BaAgInBi intermetallic (Cmcm) by r²SCAN => net magnetization 0.0 Bohr magnetons per atom
caesium lead fluoride (CsPbF3) (P1) by r2SCAN+rVV10 => V/N 22 Å³/atom; vs measured: CsPbF3 (Pm-3m): volume = 22.12 Å³/atom (diffraction)
Cu2HfTe3 (copper hafnium telluride) (C2/m) by r²SCAN => E_form -0.6 eV per atom
La2Cu2Pb intermetallic (P4/mbm) by r²SCAN => crystal density 8.22 g/cc, cohesive energy per atom 4.09 eV per atom, DOS at E_F 0.55 per eV per atom
MgGa2Te4 (magnesium gallium telluride) (I-4) by r2SCAN, of the electrons alone, at long wavelengths => refraction index 2.752, optical birefringence 0.085
beta-TeO2 (Pbca) by HSE06 => theoretical bandgap energy 3.3 eV; vs measured: optical gap = 3.7 eV (optical absorption)
NaZn4P3 (sodium zinc phosphide) (R-3m) by r²SCAN => static k value 31
SrAgCl (strontium silver chloride) (P4/nmm) by vdW-DF3-opt2 => V/N 25 Å³/atom
ScTi2O3 (scandium titanium oxide) (P-62m) by r2SCAN+rVV10 => E_form -2.9 eV per atom
TlAu(SeO4)2 (C2/m) by r²SCAN => E_form -0.6 eV per atom
Ac2NiPd intermetallic (Amm2) by r²SCAN => crystal density 9.54 g/cc, E_compound − E_competing phases 38 meV/atom, cohesive energy per atom 4.44 eV per atom, DOS at E_F 0.68 per eV per atom
Ra3Au2 intermetallic (C2/m) by r²SCAN => net magnetization 0.0 Bohr magnetons per atom
titanium trisulphide (TiS3) (P21/m) by r2SCAN+D4 => E_form -1.2 eV per atom
Bi2Ge2As2Se3 (P-3m1) by r2SCAN+D4 => V/N 27 Å³/atom
KBeB3N4 (Pmc21) by r²SCAN => V/N 14 Å³/atom
barium titanium trisulfide (BaTiS3) (P63mc) by GW (G0W0@r2SCAN) => theoretical bandgap energy 0.9 eV; vs measured: BaTiS3 (hexagonal, P63cm): band gap = 0.3 eV (approximate value)
Y3MgN (Cmcm) by r2SCAN+rVV10 => V/N 24 Å³/atom
CsP5 (Imm2) by r2SCAN with independent particles and HSE06's gap => independent-particle electronic dielectric constant 4.87, polarization anisotropy of the absorption onset 0.18 eV, theoretical maximum solar cell efficiency for a film 500 nm thick 5.8 %, absorption coefficient at 589 nm 0.00 per μm
ZrMoP (zirconium molybdenum phosphide) (P-62m) by r²SCAN => flat-surface absorptance averaged over the solar spectrum 48 %, plasmonic FOM (−Re ε/Im ε) at 633 nm 0.00, 633 nm reflectivity 53 %
W2BeB2 (tungsten beryllium boride) (Immm) by r²SCAN => flat-surface absorptance averaged over the solar spectrum 38 %, plasmonic FOM (−Re ε/Im ε) at 450 nm 0.00, 450 nm reflectivity 48 %, reflectivity difference ΔR between polarisations at λ = 450 nm 2 points
Zr3P2Te (R-3m) by r²SCAN => hyperbolic bandwidth 0.00 eV, CIELAB chroma 14, L* colour parameter 76, CIELAB red–green component 2, b* 14, lowest plasma energy ħω_p over all polarisations 2.69 eV
HgRh2S4 (mercury rhodium sulfide) (Fd-3m) by r²SCAN => E_form -0.5 eV per atom
CdZnGeSe4 (I-4) by r2SCAN+rVV10 => theoretical min. direct gap 1.32 eV
RbLu2F7 (Cmmm) by r2SCAN, of the electrons alone, at long wavelengths => refraction index 1.511, optical birefringence 0.030
NaTaO3 (R3c) by r2SCAN+rVV10 => V/N 12 Å³/atom; vs measured: NaTaO3 (Pnma): volume = 12.54 Å³/atom (diffraction)
BaZnH (barium zinc hydride) (P4/nmm) by r2SCAN+rVV10 => hyperbolic bandwidth 0.00 eV, CIELAB chroma 2, L* colour parameter 78, CIELAB red–green component -2, b* 1, lowest plasma energy ħω_p over all polarisations 1.69 eV
NaSiP (R3m) by PBE => net magnetization 0.0 Bohr magnetons per atom
TaNCl2 (Imm2) by r2SCAN, of the electrons alone, at long wavelengths => optical birefringence 1.096, refraction index 2.526
Mg2Ir5SiB2 (P4/mbm) by r²SCAN => bulk modulus K 259 GPa
YZrN2 (yttrium zirconium nitride) (R-3m) by r2SCAN, for the best-conducting or the mean polarisation => ħω_p of the lowest plasmon (most conductive polarisation or polarisation average) 2.38 eV
LiPd (P-6m2) by r²SCAN => crystal density 6.86 g/cc, E_compound − E_competing phases -50 meV/atom, cohesive energy per atom 3.25 eV per atom, DOS at E_F 0.27 per eV per atom
Zn2(BO3)(OH) (P21) by r2SCAN+rVV10 => V/N 11 Å³/atom